DFT results

TiMnPt2 (Fm-3m) / r2SCAN / cell volume per atom: 15.4 A^3/atom
CsPbO(CO3) (No. 8) / r²SCAN+rVV10 / cell volume per atom: 18.1 A^3/atom
Sc-Ti-Pt compound Sc2TiPt5 (No. 123) / PBE / cell volume per atom: 16.4 A^3/atom
gadolinium nickel iridium silicide Gd2NiIr3Si4 (No. 115) / r2SCAN / cell volume per atom: 16.2 A^3/atom
Co7Pt (P4/mmm) / r2SCAN / cell volume per atom: 11.5 A^3/atom
tetragonal indium monotelluride / HSE06 / cell volume per atom: 33.1 A^3/atom [experiment: InTe (Fm-3m): volume = 29.22 Å³/atom (diffraction)]
Cs2C7N10 (P1) / r2SCAN / cell volume per atom: 17.7 A^3/atom
LiNiZnSi (F-43m) / r2SCAN / cell volume per atom: 11.6 A^3/atom